formula  space group  case  method  remark  calculated Eg [eV]  measured
rock-salt ScN  Fm-3m  -  PBEsol  -  0.00  band gap 0.9 eV
C₁₂H₃₂N₂Se₉  C2  -  HSE03  -  2.31  -
Bi₂Hf₂PdRu  I-42d  -  r2SCAN  doubtful: two programs disagree under PBEsol  0.32  -
In3Al2Sb2As3  Imm2  -  LDA  -  0.00  -
LuNaTe₂  R-3m  -  HSE06  -  1.95  -
RuSc₆Te₂  P-62m  -1.5% uniaxial deformation along [1-100]  PBEsol  -  0.00  -
C₄F₆  R-3m  (0001) biaxial strain, ε = +1%  HSE06+D3  -  7.73  -
kyanite (Al2SiO5)  P-1  +3% uniaxial strain along [010], other dimensions held  HSE06  -  7.42  unstrained Al2SiO5 (kyanite, P-1): band gap 9.4 eV (300 K, normal-incidence specular reflectance)
Cd₂HgMgS₄  I-42m  +1.6% axial strain along [100] at fixed cross-section  HSE06  -  2.16  -
NbRu₂Ta₃  C2/m  -  HSE06  -  0.00  -
IrW  Cmmm  -  LDA  -  0.00  -
CdPbSe₄Sn₂  I4/mmm  -  SCAN+rVV10  -  0.00  -
ε-Fe2N-type ditungsten carbide  -  (11-20) biaxial strain, ε = +1%  LDA  -  0.00  unstrained W2C (hexagonal): band gap 0 eV (a metal, no gap)
Hf4Ru5Zn  P4/mmm  at 15 GPa  PBEsol  -  0.00  -
IrCuAl2  Cmme  -2.4% uniaxial strain along [010]  HSE06  -  0.00  -
Br₂I₄Sn₃  P-3m1  6 GPa  GW (G₀W₀@r2SCAN)  -  1.92  -
Au₇Ga₂In₂  C2/m  (001) biaxial strain, ε = -1%  HSE06  -  0.00  -
ZrS2  P63mc  +1% biaxial strain in the (0001) plane, other dimensions held  HSE06+D3  -  1.99  unstrained ZrS2 (1T, P-3m1): band gap 1.7 eV
C6H17BiN2O5  P-1  -  ωB97X  -  7.66  -
Br₄Cl₂CsLiTe  C2  8 GPa  evGW0@r2SCAN  -  3.48  -
arsenic trisulfide  P-1  (001) biaxial strain, ε = +2%  rev-vdW-DF2  -  1.58  unstrained As2S3 (amorphous, glass): band gap 2.5 eV
Fe₅Pb  P-3m1  NM calculation  PBEsol  -  0.00  -
Ga₂S₂Te  I4₁md  (110)-plane biaxial strain: -3%, cell clamped out of plane  r2SCAN  -  2.35  -
Mg3Hg5S8  R3m  -  HSE06  -  1.29  -